[HSE06@PBE] Cd₅SeTe₄ (I4̄, no. 82): computed minimum vertical band gap = 1.414 eV; vs experimental value: Cd5SeTe4 (alloy, F-43m): band gap = 1.43 eV (photoluminescence)